crystal & method & volume [Å³ per atom] & experiment \\
\hline
rhombohedral Sb$_2$Se$_3$ & r²SCAN+rVV10 & 27.2 & Sb2Se3 (Pnma): volume 26.92 Å³/atom (diffraction) \\